Computed values

Ba₃AgCoFeO₈ (space group Cm) was studied in r2SCAN+U, where its calculated smallest direct gap equals 0.77 eV.

C₂SCl₄ (space group C2) was studied in r2SCAN+rVV10, where its calculated smallest direct gap equals 3.98 eV.

Sr₃Sc₂O₅Br₂ (space group I4/mmm) was studied in r2SCAN0, where its calculated smallest direct gap equals 7.19 eV, its crystallographic density D_x equals 4.64 g/cm³ and its energy above the convex hull of competing phases equals 4 meV atom⁻¹.

Within r2SCANh, sodium calcium phosphide (NaCaP) (space group P-62m) is found to have a calculated smallest direct gap of 2.24 eV and a crystallographic density D_x of 2.30 g/cm³.

thallium copper zirconium sulfide (TlCuZrS₃) (space group Cmcm) was studied in HSE06, where its calculated smallest direct gap equals 1.57 eV.

Within HSE06, M'-type lutetium tantalate is found to have a calculated smallest direct gap of 6.10 eV.

Cs₄Cr₃Br₂Cl₁₀ (space group Cm) was studied in r2SCAN+U, where its calculated smallest direct gap equals 0.95 eV.

rhombohedral bismuth iodide (space group R-3) was studied in HSE06, where its calculated smallest direct gap equals 3.13 eV. Measurements on it find a smallest direct gap of 1.96 eV (single crystal, spectroscopic ellipsometry).